Within the learned potential PET-OMATPES, rhombohedral Cu3Cs2O4 (R-3m, no. 166) is found to have an energy of the lowest competing structure found relative to the crystal (both relaxed with a machine-learned potential only) of -6 meV/atom. Within r²SCAN, hexagonal Y2O2S is found to have a theoretical density of 4.89 g cm⁻³ and an E_coh of 6.89 eV per atom. In the lab, it shows a density of 4.9 g/cm³ (hexagonal). Within r²SCAN, orthorhombic BePdTi (Pnma, no. 62) is found to have a maximum local moment m_max of 0.29 μ_B, a spontaneous magnetization of 0.13 T, a magnitude of the spin polarisation P at the Fermi energy of 36 % and a FM stabilisation energy against the most favourable competing order of 6 meV per magnetic atom. Within r2SCAN+rVV10, orthorhombic AlBeAsTe (Pca2_1, no. 29) is found to have a net magnetic moment μ of 0.0 Bohr magnetons per atom. Within r2SCAN+rVV10, tetragonal Ga2CaS4 (I-4, no. 82) is found to have a theoretical density of 3.24 g cm⁻³, an E_compound − E_competing phases of 56 meV/atom and an E_coh of 4.21 eV per atom. tetragonal GaNa5O4 (P4_2mc, no. 105) was studied in r²SCAN, where its volume equals 14 Å³/atom. As measured, GaNa5O4 (Pbca) has a volume of 13.79 Å³/atom (diffraction). double perovskite TaLuCa2O6 was studied in HSE, where its calculated band gap Eg equals 5.7 eV. rhombohedral SnBaS2 (R-3m, no. 166) was studied in r2SCAN+rVV10, where its ΔEf equals -1.4 eV per atom.